| compound | symmetry | case | experiment | method | remark | result |
|---|---|---|---|---|---|---|
| MoSTe | P63mc | - | - | r²SCAN+D3(BJ) | - | bulk modulus 54 GPa |
| HgZn3S2Se2 | Pmm2 | - | - | r²SCAN | - | hole mass (harmonic mean over directions) 0.300 m_e; shear modulus (Hill average) 25.65 GPa; Young's modulus (Hill average) 68.23 GPa; Poisson's ratio (Hill average) 0.330; longitudinal speed of sound in a polycrystal 4.217 km/s |
| intermetallic YV2Ru3 | P4/mmm | pressurized to 6 GPa | - | MACE-MPA-0 (machine-learned potential) | - | volume 15.3 Å³ per atom |
| chromium nickel arsenide (CrNi6As) | P4/mmm | at the lattice parameters of CrNi6Sb | - | r²SCAN | - | largest spin moment on one atom 3.069 μB |
| C9Fe3O9Te2 | P-1 | at 1 GPa | - | LDA | - | electron effective mass 3.82 electron masses |
| strontium vanadium fluoride (SrVF6) | R-3m | - | - | ωB97X | - | magnetic moment 0.12 μB per atom |
| tetragonal calcium titanium oxide | - | uniaxial strain ∥ [110]: -0.75% | unstrained CaTiO3 (Pnma): band gap = 3.62 eV | HSE06 | - | computed band gap 3.86 eV |
| Pb2CaB6O12 | R-3 | - | - | PBEsol | - | volume 11.9 Å³ per atom |
| indium telluride (In7Te10) | R32 | +1.5% equibiaxial strain in (0001) | unstrained In7Te10 (R32): volume = 35.52 Å³/atom (diffraction) | PBEsol | - | volume 36.2 Å³ per atom |
| Sn6S2PoTe3 | C2/m | uniaxial strain ∥ [010]: +1.5% | - | r²SCAN | - | volume 30.5 Å³ per atom |
| Ta3SnSi | Cmmm | - | - | PET-OMat-S (machine-learned potential) | - | bulk modulus 172 GPa |
| manganese iron indium nitride (Mn2FeInN) | P4/mmm | - | - | LDA | - | magnetic moment 0.52 μB per atom |
| intermetallic AlCu5 | P2/m | - | - | MACE-MPA-0 (machine-learned potential) | - | bulk modulus 128 GPa |
| intermetallic Ni4In5 | I4/mmm | - | - | HISS | - | computed band gap 0.00 eV |
| Ta2GaC MAX phase | P63/mmc | +1% equibiaxial strain in (0001) | - | GAM | - | density of states within about 0.2 eV of the Fermi level 0.352 states/eV per atom; energy relative to the unstrained cell 3.204 meV/atom; mean in-plane stress, positive in tension 3.652 GPa |
| Nb2SeS | Cm | ε_biax = +2% in the (001) plane, all other strains zero | - | PET-MAD-S 1.6 (machine-learned potential) | - | energy relative to the unstrained cell 12.88 meV/atom; mean in-plane stress, positive in tension 5.828 GPa |
| lead titanium bismuth selenide (Pb2TiBiSe6) | R-3 | ε_biax = -3% in the (0001) plane, all other strains zero | - | HSE06 | - | computed band gap 0.00 eV |
| niobium(IV) selenide | P63/mmc | - | - | rev-vdW-DF2 | - | density of states within about 0.4 eV of the Fermi level 0.618 states/eV per atom |
| distrontium stannate | P42/ncm | uniaxial strain ∥ [001]: -0.5% | - | r²SCAN | - | volume 14.9 Å³ per atom |
| intermetallic MnFe4Pt3Pd4 | Pmmm | - | - | PBEsol+DMFT | not the ground state | largest lasting moment of a d shell in the paramagnet 3.874 μB; largest instantaneous moment of a d shell 3.985 μB |
| AlB3NP3 | Pm | - | - | BEEF-vdW | - | volume 12.1 Å³ per atom |
| copper zinc silicon selenide | Pmn21 | +2% equibiaxial strain in (010) | - | SevenNet-0 (machine-learned potential) | - | energy relative to the unstrained cell 4.658 meV/atom; mean in-plane stress, positive in tension 1.723 GPa |
| SnSi9C2 | P3m1 | - | - | r²SCAN+rVV10 | - | computed band gap 0.00 eV |
| CrMn3Ni2 | Amm2 | - | - | r²SCAN | - | lattice constant a 4.028 Å; lattice constant b 2.415 Å; lattice constant c 12.99 Å; density 8.786 g/cm³; mean distance to the nearest neighbour 2.413 Å; shortest distance from Mn to its first shell of neighbours 2.408 Å |